[GGA-PBEsol] MnCo3 in R-3m, #166, -0.5% biaxial strain parallel to (0001): total magnetic moment per atom = 1.96 μB per atom; vs expt.: unstrained Co0.75Mn0.25 (alloy, Fm-3m): saturation moment per atom = 0.5 μB (magnetisation)
[GGA-PBEsol] K5CuSb2 in R-3m, #166, -1.2% biaxial strain parallel to (0001): electron band mass = 0.19 mₑ
[GGA-PBEsol] WMoGeSi3 in Amm2, #38: DOS within ~0.2 eV of EF = 0.102 states/eV per atom
[MACE-MPA-0 (machine-learned potential)] Heusler MnNi2Si: V/N = 11.6 Å^3/atom
[BLYP] Bi2RuAlO6 in P4/mmm, #123: DOS within ~0.2 eV of EF = 0.327 states/eV per atom, spin polarization near the Fermi level = -21.20 %, maximum spin magnetic moment on a single atom = 0.582 μB
[revTPSS] InScB2S6 in R-3, #148: theoretical direct gap Eg,dir = 1.789 eV
[r²SCAN] ZnSnN2 in Ima2: crystallographic density Dx = 5.202 g cm⁻³, mean NN distance = 1.971 Å, lattice constant a = 5.811 Å, b lattice parameter = 8.182 Å, lattice constant c = 5.695 Å, average Sn-site bond length (4 nearest neighbors) = 2.061 Å
[SCAN] beta-Fe2PO5 in I4_1/amd, #141: maximum spin magnetic moment on a single atom = 3.899 μB; vs expt.: Fe2PO5 (Pnma): ordered moment = 4.22 μB (for Fe, the larger of two iron sites, at 12.1 K)
[PET-OMat-S (machine-learned potential)] Fe3Pt2Co3 in P-4m2, -1% biaxial strain in the (001) plane: energy relative to the unstrained structure = 1.832 meV atom⁻¹, average of the two in-plane principal stresses (tension taken as positive) = -2.398 GPa
[GGA-PBEsol] WMoO6 in P2_1, #4, uniaxial strain ∥ [100]: +1.5% (remark: doubtful: the cells may differ in a second way, such as a distortion that only some of them made, so their differences needn't come from the stated change): electron band mass = 0.43 mₑ
[LDA (VWN)] YMn2Al3 in P6/mmm, #191: total magnetic moment per atom = 0.77 μB per atom
[r²SCAN+D3(BJ)] MgSnO2 in P4mm, #99, at p = 2 GPa: V/N = 16.0 Å^3/atom
[PBE+U] Cs4EuMg3F12 in R-3m, #166: lattice constant a = 6.427 Å, lattice constant c = 30.99 Å
[PBE+D4] ZnIn2S4, isolated sheet, biaxially strained in plane by +2.4%: lowest optical-branch frequency at the BZ center (negative for an imaginary mode) = 25.42 cm⁻¹
[GGA-PBEsol] InGaSe2 in I222, #23, -0.75% biaxial strain parallel to (001): energy relative to the unstrained structure = 0.730 meV atom⁻¹, average of the two in-plane principal stresses (tension taken as positive) = -0.569 GPa
[GGA-PBE] Cd2SeTe in P3m1, #156: V/N = 33.0 Å^3/atom
[GFN1-xTB (tight binding)] Mo4SSe7 in P3m1, #156 (remark: doubtful: it relaxed to a cell whose proportions differ from the given one's by over 8%): theoretical direct gap Eg,dir = 0.696 eV
[r²SCAN+rVV10] YSc2AlN4 in Cm, #8, +1.5% biaxial strain parallel to (100): electron band mass = 0.31 mₑ
[PET-MAD-S 1.6 (machine-learned potential)] K2CaZnF6 in P4/mmm, #123: Hill shear modulus = 28.41 GPa, Young's modulus (Voigt–Reuss–Hill average) = 73.99 GPa, c11 = 123.5 GPa, c12 = 28.08 GPa, c13 = 31.45 GPa, c33 = 133.0 GPa
[PET-MAD-S 1.6 (machine-learned potential)] PbCdSeTe in R3m, #160: lowest optical-branch frequency at the BZ center (negative for an imaginary mode) = 52.61 cm⁻¹
[GGA-PBE] K6ZnSe4 in P63mc, +1.5% biaxial strain in the (0001) plane: V/N = 33.9 Å^3/atom
[PBE+D3(BJ)] In2Te3 in I4_1/amd, #141: crystallographic density Dx = 6.926 g cm⁻³, mean NN distance = 3.059 Å, lattice constant a = 6.103 Å, lattice constant c = 15.77 Å, minimum pair distance r_min around In sites = 3.037 Å; vs expt.: In2Te3 (sphalerite, F-43m): density = 5.8 g/cm³ (high-temperature form)
[TPSS] YAl3O6 in R3, #146, uniaxial strain ∥ [0001]: -3.6%: theoretical direct gap Eg,dir = 5.019 eV
[GGA-PBEsol] PdPtSbAs in P3m1, #156: DOS within ~0.2 eV of EF = 0.531 states/eV per atom, avg. Fermi velocity vF = 6.234 10⁵ m/s